Calculated properties

We ran r²SCAN on Ca₃AsP in R3c and found that its bulk modulus is 42 GPa.
We ran r²SCAN+U+rVV10 on Li₂MoP₅O₁₅ in P2₁/m and found that its formation energy is -2.38 eV per atom.
We ran r²SCAN+rVV10 fit to orders on CrTeAt in I4₁md and found that its magnon bandwidth by the fit to orders is 145 meV, its Curie-Weiss temperature by the fit to orders is 548 K, its mean-field Curie temperature by the fit to orders is 548 K and its spin-wave stiffness by the fit to orders is 227 meV Å².
We ran r²SCAN on Y₄Si₇ in C2 (spin-unpolarized) and found that its formation energy is -0.70 eV per atom.
When Ti₉PbSi₂C₆ in R3m is calculated with r²SCAN, the formation energy is -0.88 eV per atom.
When Sr3CoFeO5 in Cm is calculated with r²SCAN+U, the density is 5.27 g/cm³ and the energy above competing phases is 56 meV/atom.
When ZnSiN₂ in R3̄m is calculated with r²SCAN, the net magnetic moment is 0.00 μB per atom.
We ran r²SCAN on Mn₂AlGe₂ in Cmce and found that its density is 6.47 g/cm³, its energy above competing phases is 92 meV/atom, its cohesive energy is 3.66 eV/atom and its states at Fermi level is 0.34 per eV per atom.
We ran r²SCAN with spin-orbit coupling, self-consistent on Ta₂Mn₃Co in R3̄m and found that its self-consistent anisotropy constant K in r2SCAN is 9.83 MJ/m³ and its self-consistent anisotropy energy per magnetic atom in r2SCAN is 1.263 meV.
When Cs₅Ag₅ZnAs₄ in P2/m is calculated with r²SCAN+rVV10, the density is 5.02 g/cm³, the energy above competing phases is 53 meV/atom and the cohesive energy is 2.63 eV/atom.
We ran HSE on ScSiO₂N in Pna2₁ and found that its calculated band gap is 5.25 eV.
We ran r²SCAN+rVV10 on MgO and found that its net magnetic moment is 0.00 μB per atom.
When BeCN₂ in Cc is calculated with r²SCAN, the shear modulus is 163 GPa and the Young's modulus is 387 GPa.
We ran r²SCAN on the (0001) facet of KTlBiF₆ in P31c and found that its surface energy is 0.31 J/m².
We ran r²SCAN+rVV10 on TiIr₂O₇ in Cmmm and found that its density is 7.26 g/cm³, its energy above competing phases is 260 meV/atom and its cohesive energy is 5.36 eV/atom.
When Ca₂RuO₅ in P2₁/c is calculated with HSE, the volume is 12.5 Å³ per atom.
When LiMgHfNbO₆ in R3 is calculated with r²SCAN, the bulk modulus is 125 GPa.
When Cs₃SiTe₃ in C2/m is calculated with r²SCAN, the calculated band gap is 2.06 eV.
When BaCu₂O₃ in I4₁/amd is calculated with r²SCAN, the calculated least direct gap is 1.00 eV.
When ZnFe3N4 in P-43m is calculated with r²SCAN, the formation energy is -0.05 eV per atom.
Measurements on Na2BeO2 (P21) find a volume of 11.89 Å³/atom (diffraction). When Na₂BeO₂ in Ibam (compare: mixture) is calculated with GGA-PBEsol, the volume in PBEsol is 10.25 Å³ per atom and the formation energy in PBEsol is -1.919 eV per atom.
When K₇Nb₄Se₁₂ in P6̄2m is calculated with r²SCAN+rVV10, the formation energy is -1.14 eV per atom.
When MnNi₄Be₂Ga in P4/mmm is calculated with r²SCAN, the formation energy is -0.37 eV per atom.
When ordered Ge₀.₇₅Si₀.₂₅ in R3̄m is calculated with r²SCAN, the calculated band gap is 0.61 eV.
We ran r²SCAN+rVV10 on Pb₃O₂ in Pmmn and found that its volume is 22.0 Å³ per atom.
We ran r²SCAN on Gd3O4 in P-3m1 (remark: the magnetic order is undecided) and found that its net magnetic moment is 0.13 μB per atom.
When Hg₂PoTe in Cmmm is calculated with r²SCAN+rVV10, the volume is 38.4 Å³ per atom.
We ran r²SCAN on FeRuPd₂ in I4/mmm and found that its bulk modulus is 199 GPa.
Experimentally, Cu3Ge (ε1 (orthorhombic), Pmmn) has a work function of 4.47 eV (film, epitaxial on c-plane sapphire, twinned, average over surface, KPFM). When the (001) facet of orthorhombic Cu₃Ge is calculated with r²SCAN, the work function is 4.63 eV.
We ran r²SCAN+U on SrFe₈Sc₄V₂O₂₄ in P3̄m1 and found that its calculated band gap is 2.06 eV.
We ran r²SCAN on Li₃ZnGaS₄ in Cm (spin-unpolarized) and found that its volume is 18.6 Å³ per atom.
We ran GGA-PBEsol on FePd3Ge4 in Pm and found that its density is 9.20 g/cm³, its energy above competing phases is 20 meV/atom and its states at Fermi level is 0.33 per eV per atom.